When rhombohedral FeBiO₃ (at 10 GPa) is calculated with PBEsol, the relative volume variation is -7.321 %.
When NbTiN₂ (P4/mmm) (-1% uniaxial strain along [110]) is calculated with PBE, the N(E) within ~0.2 eV of EF is 0.448 states/eV per atom, the avg. Fermi velocity vF is 8.108 10⁵ m/s, the E(ε) − E(0) is 2.245 meV atom⁻¹ and the uniaxial stress (tension positive) is -6.500 GPa.
We ran MACE-MPA-0 (machine-learned potential) on AlGaInN₃ (P3m1) (+1.2% uniaxial strain along [0001]) and found that its cell volume per atom is 13 Å³ per atom.
When PtPd2NiSi4 (Pm) is calculated with r2SCAN, the N(E) within ~0.2 eV of EF is 0.271 states/eV per atom.
We ran PBE on cubic BaSnO3 (Pm-3m) and found that its crystal density is 6.939 g/cm^3, its mean NN distance is 2.260 Å, its unit-cell parameter a is 4.175 Å and its average Sn-site bond length (6 nearest neighbors) is 2.087 Å. In the lab, it shows a density of 7.23 g/cm³ (calculated from lattice parameter) and a = 4.117 Å (cubic).
When WMoAl10 (P312) (at 4 GPa) is calculated with PBE, the relative volume variation is -3.002 %.
We ran PBE on wurtzite GaN (P6₃mc) (-1% biaxial strain in the (0001) plane) and found that its CBM effective mass is 0.16 m₀. Measurements on unstrained GaN (wurtzite, P63mc) find an electron mass of 0.2 m_e (300 K).
We ran PBEsol on Al₂In₂NAs₃ (R3m) and found that its crystal density is 4.926 g/cm^3, its mean NN distance is 2.322 Å, its unit-cell parameter a is 3.941 Å, its unit-cell edge length c is 39.27 Å and its average N-site bond length (4 nearest neighbors) is 2.204 Å.
When Cr₂ZrHf₂N₅ (I4/mmm) (on the lattice of Hf2ZrTi2N5) is calculated with vdW-DF, the net spin moment is 0.6 μB per atom.
We ran PBEsol on CdCl₂ (Pnnm) and found that its lowest q = 0 optical phonon frequency ν_opt (minus sign if imaginary) is 53.23 cm⁻¹, its average high-frequency dielectric constant is 3.890 and its long-wavelength index of refraction (isotropic average) is 1.972. Experimentally, CdCl2 (R-3m) has a refractive index of 1.85 (at 589 nm, middle principal value).
When ordered PbZr₀.₅Ti₀.₅O₃ (R3m) is calculated with r2SCAN, the crystal density is 7.970 g/cm^3, the mean NN distance is 2.061 Å, the unit-cell parameter a is 5.737 Å and the unit-cell edge length c is 14.24 Å.
When TiBaO₃ (Pm) (+0.5% biaxial strain in the (001) plane) is calculated with PBE, the E(ε) − E(0) is 1.368 meV atom⁻¹ and the ⟨σ∥⟩ (tension positive) is -0.014 GPa.
When tetragonal Mn2Sb (P4/nmm) is calculated with vdW-DF2 (remark: not the ground state; doubtful), the cell volume per atom is 20 Å³ per atom. When it is measured, the volume is 18.17 Å³/atom (diffraction).
When BiSbO₄ (Cmmm) (-0.8% biaxial strain in the (001) plane) is calculated with PBEsol, the maximum first-shell Bi–neighbour separation r_max is 2.369 Å and the out-of-plane strain normal to (001) is 0.613 %.
When GeSi2O6 (C2) is calculated with PET-OMAD-S+D3(BJ) (machine-learned potential), the cell volume per atom is 13 Å³ per atom.
When Mo₄W₂TaTi (R-3m) (+1% biaxial strain in the (0001) plane, other dimensions held) is calculated with PBEsol, the N(E) within ~0.2 eV of EF is 0.626 states/eV per atom, the E(ε) − E(0) is 5.258 meV atom⁻¹ and the ⟨σ∥⟩ (tension positive) is 5.559 GPa.
When ZrSn₄Se₁₀ (P-3m1) is calculated with PBE+D3(BJ), the cell volume per atom is 25 Å³ per atom.
When NiRu₅Ta₂Ti₂ (P4mm) (-2.4% uniaxial strain along [100]) is calculated with PET-OMat-S (machine-learned potential), the E(ε) − E(0) is 6.294 meV atom⁻¹ and the uniaxial stress (tension positive) is -5.718 GPa.
We ran r2SCAN on ordered TiGe₀.₂₅Si₁.₇₅ (C2) (+3% uniaxial strain along [001], other dimensions held) and found that its calculated bandgap is 0.0 eV.
We ran r2SCAN on InY₂N₃ (I4/mmm) and found that its cell volume per atom is 14 Å³ per atom.
We ran PBEsol on NbAs₂ (Pa-3) and found that its cell volume per atom is 21 Å³ per atom. Experimentally, NbAs2 (C2/m) has a volume of 18.01 Å³/atom (295 K, diffraction).
When Nb₂Hf₃Se₈Te₂ (P3m1) is calculated with LDA, the N(E) within ~0.4 eV of EF is 0.424 states/eV per atom.
When AuLi₃ (Fm-3m) is calculated with PET-MAD-S 1.6 (machine-learned potential), the lowest q = 0 optical phonon frequency ν_opt (minus sign if imaginary) is 171.2 cm⁻¹.
When PbSnO₂ (P4/nmm) is calculated with LDA, the calculated lowest direct bandgap is 1.597 eV.
We ran LDA on In₃P₂As (I-4m2) (remark: doubtful: the gap is so narrow that the bands may be inverted) and found that its harmonic mean of the directional hole effective masses is 0.055 m₀.
When WRu4Ir (Amm2) (-3.6% uniaxial strain along [100]) is calculated with WC, the N(E) within ~0.2 eV of EF is 0.800 states/eV per atom.
When ordered Sr₀.₅Ca₀.₅CuO₂ (P4/mmm) (-2% biaxial strain in the (110) plane) is calculated with AM05, the N(E) within ~0.2 eV of EF is 0.184 states/eV per atom, the E(ε) − E(0) is 8.210 meV atom⁻¹ and the ⟨σ∥⟩ (tension positive) is -5.523 GPa.
We ran PET-OMat-S+D3(BJ) (machine-learned potential) on VLuS₄ (I4₁/amd) and found that its bulk modulus is 67 GPa.
We ran PBE+D3(BJ) on NbScSe₄ (P-6m2) and found that its lowest q = 0 optical phonon frequency ν_opt (minus sign if imaginary) is 17.02 cm⁻¹.
When rock-salt LiCl is calculated with HSE06, the calculated bandgap is 8.0 eV. When it is measured, the band gap is 9.4 eV.
When ordered Ge₀.₅Si₀.₅O₂ (Imm2) (at 7.5 GPa) is calculated with HSE06, the calculated lowest direct bandgap is 6.251 eV.
When Sn2Ge3S5 (C2/m) is calculated with PBE, the cell volume per atom is 22 Å³ per atom.